| Formula | Symmetry | Method | Volume [Å³ per atom] | expt. |
|---|---|---|---|---|
| ScZn2 | P6_3/mmc, hexagonal | r²SCAN | 17 | - |
| NaAgSe | Pnma, orthorhombic | r²SCAN | 21 | - |
| CaAl2C2 | P-3m1, trigonal | GGA-PBEsol | 13 | - |
| NaLi(NO3)2 | R-3 | r²SCAN | 11 | - |
| Be2SnF6 | C2 | r²SCAN+rVV10 | 13 | - |
| Ba2CaI3Cl3 | P31m, trigonal | r²SCAN+rVV10 | 34 | - |
| SbTeI | Pnma, orthorhombic | rev-vdW-DF2 | 35 | SbTeI (C2/m): volume = 34.63 Å³/atom (diffraction) |
| Rb2TiF6 | P6_3mc, hexagonal | r²SCAN | 17 | - |
| BaNiF5 | C2/m, monoclinic | r²SCAN+U | 14 | - |
| Ag3SBr | Pm-3m, cubic | r²SCAN+rVV10 | 23 | - |
| SrNiPbSn | Cmcm, orthorhombic | GGA-PBE | 26 | - |
| BiAlWO6 | P3, trigonal | r²SCAN | 13 | - |